Simulation summary

We ran AM05 on the point defect B_C (site 5 of 5) in ordered Sn0.4Si0.6C (space group No. 156) (1 in every 15 substituted) (remark: doubtful: it includes the strain energy of another functional's geometry) and found that its ΔE_sub is 1.18 eV.
We ran LDA on CdMg4ZnSe6 (space group No. 156) and found that its volume per atom is 25.0 Å³/atom.
We ran PBEsol on the (100) surface of RbMnSb (space group P4/nmm) (11.5 Å film) (remark: not the ground state) and found that its net magnetic moment μ is 1.33 μB/atom.
We ran PET-OMat-S (machine-learned potential) on the point defect Zn_Ga in h-gallium telluride (1 in every 16 substituted) (remark: doubtful: it includes the strain energy of another functional's geometry) and found that its ΔE_sub is 0.40 eV.
When Pd2TeSe (space group P-6m2) is calculated with PBE, the average DOS within approximately ±0.4 eV of the Fermi level is 0.534 states/eV per atom.
When the MgSnAs2(11-20) surface (space group No. 160) (6.5 Å thick film) is calculated with PBE, the mean nearest-neighbour distance is 2.580 angstrom, the slab thickness between the outermost nuclei is 4.996 angstrom and the shortest interatomic distance is 2.521 angstrom.
We ran PBEsol on the (010) surface of Mg2SnO4 (space group Pbam) (14.7 Å film) and found that its CBM depth below vacuum is 3.73 eV.
We ran LDA on a sheet of VS2 (vanadium disulfide) (space group No. 166) (3-layer stack) and found that its theoretical band-gap energy is 0.00 eV.
When HfTiV2Zn12 (space group I4/mmm) is calculated with PBE, the average DOS within approximately ±0.4 eV of the Fermi level is 0.592 states/eV per atom, the energy relative to the composition-weighted average of TiVZn6 and HfVZn6 in their P4/mmm forms is 3.437 meV per atom, the polycrystalline shear modulus in the Voigt-Reuss-Hill approximation is 50.29 GPa, the E_Hill is 130.5 GPa and the ω_max(Γ) of the simulation cell is 252.5 cm⁻¹.
Measurements on CdSe (F-43m) find a band gap of 1.71 eV (zinc blende). When zincblende cadmium selenide is calculated with HSE06@PBE, the theoretical widest gap in the density of states around EF is 1.320 eV and the theoretical energy of the lowest unoccupied state relative to the highest occupied state is 1.320 eV.
When a neutral Sn vacancy in Mg3Sn (space group P63/mmc) (24-atom cell, Sn-rich) is calculated with LDA (remark: doubtful: it includes the strain energy of another functional's geometry), the formation enthalpy is 1.60 eV.
We ran PBEsol on the ordered Cd0.5Zn0.5Te(11-20) surface (space group No. 156) (6.6 Å thick film) and found that its mean nearest-neighbour distance is 2.630 angstrom, its slab thickness between the outermost nuclei is 4.931 angstrom and its shortest interatomic distance is 2.562 angstrom.
We ran PBEsol on the rutile-type zinc fluoride(110) surface (10.0 Å thick film) and found that its CBM depth below vacuum is 5.05 eV.
We ran PBE on the NaGaSe2(101) surface (space group No. 140) (7.4 Å thick film) and found that its γ_surf is 0.40 J/m².
We ran r2SCAN on the point defect Sb_Ge (site 3 of 5) in WGeSi (space group No. 8) (6.67% Sb-doped) and found that its unit-cell parameter a is 8.024 angstrom, its length of lattice vector b is 4.643 angstrom, its lattice parameter c is 12.27 angstrom, its average distance from the dopant site to its 10 nearest neighbors is 2.736 angstrom and its ΔV_atom/V_atom is 1.236 %.
In the lab, undoped C (diamond, Fd-3m) shows a band gap of 5.4 eV (0 K). When the point defect B_C in C (carbon) (space group No. 141) (1.85% B-doped, under -1% (001) epitaxial strain) is calculated with PBEsol, the theoretical widest gap in the density of states around EF is 3.683 eV and the theoretical energy of the lowest unoccupied state relative to the highest occupied state is 0.000 eV.
We ran PBEsol on the ordered TiSi0.5Ge0.5(010) surface (space group No. 11) (5.4 Å thick film) and found that its E_vac − EF is 4.13 eV.
When ordered Sn0.5Si0.5C (space group No. 186) is calculated with PBE+D3(BJ) (remark: doubtful: it includes the strain energy of another functional's geometry), the formation energy per atom is 0.37 eV atom⁻¹.
We ran PBEsol on the (110) surface of rock-salt CsCl (space group Fm-3m) (7.3 Å film) and found that its γ_surf is 0.21 J/m².
When SnSi5 (space group P2/m) is calculated with MACE-MPA-0 (machine-learned potential), the volume per atom is 22.7 Å³/atom.
When the neutral point defect O_i in Sn2SiGe3 (space group No. 156) (24 atoms/cell) is calculated with PBEsol, the average DOS within approximately ±0.4 eV of the Fermi level is 0.067 states/eV per atom.
When the wurtzite boron nitride(11-20) surface (8.9 Å thick film) is calculated with LDA, the IP is 6.94 eV.
When the (001) surface of HfZr2N3 (space group Immm) (4.8 Å film) is calculated with PBE, the E_vac − EF is 3.08 eV.
We ran SCAN on a sheet of BiSbTe3 (space group No. 11) (2-layer stack) and found that its theoretical band-gap energy is 0.49 eV.
Experiment gives HfO2 (phase not stated) an electron affinity of 2.5 eV. When the t-hafnium oxide(100) surface (10.8 Å thick film) is calculated with PBEsol (remark: doubtful: the cells may differ in a second way, such as a distortion that only some of them made, so their differences needn't come from the stated change), the CBM depth below vacuum is 2.03 eV.
When the RhCo(10-11) surface (space group No. 166) (4.5 Å thick film) is calculated with PBEsol, the average DOS within approximately ±0.2 eV of the Fermi level is 1.318 states/eV per atom, the spin polarisation near the Fermi level is -15.29 % and the largest local magnetic moment (spin contribution) is 1.863 Bohr magnetons.
When the neutral point defect V_Ge (site 5 of 6) in Ge6S2SeTe3 (space group No. 1) (24-atom supercell, referenced to the pure elements) is calculated with PBE (remark: doubtful: it includes the strain energy of another functional's geometry), the formation enthalpy is 0.45 eV.
Experimentally, SnS2 (2H polytype, hexagonal layered, P-3m1) has an ionisation energy of 6.44 eV (single crystal, (001) face, 300 K, XPS valence band and secondary electron cut-off). We ran PBE on the (001) face of SnS2 (tin disulfide) (space group No. 227) (5.2 Å thick film) and found that its IP is 5.88 eV.
When the wurtzite indium antimonide(11-20) surface (9.4 Å thick film) is calculated with PBE, the γ_surf is 0.30 J/m².
We ran r2SCAN+rVV10 on a sheet of ordered In0.5Ga0.5Se (space group No. 160) (2-layer stack) (remark: doubtful) and found that its CBM depth below vacuum is 4.23 eV.
We ran TASK on tetragonal PbTiO3 (space group P4mm) and found that its theoretical widest gap in the density of states around EF is 2.491 eV and its theoretical energy of the lowest unoccupied state relative to the highest occupied state is 2.491 eV.
We ran SevenNet-0 (machine-learned potential) on the point defect O_N (site 3 of 4) in α-silicon nitride (space group No. 159) (1 in every 16 substituted) and found that its ΔE_sub is -1.13 eV.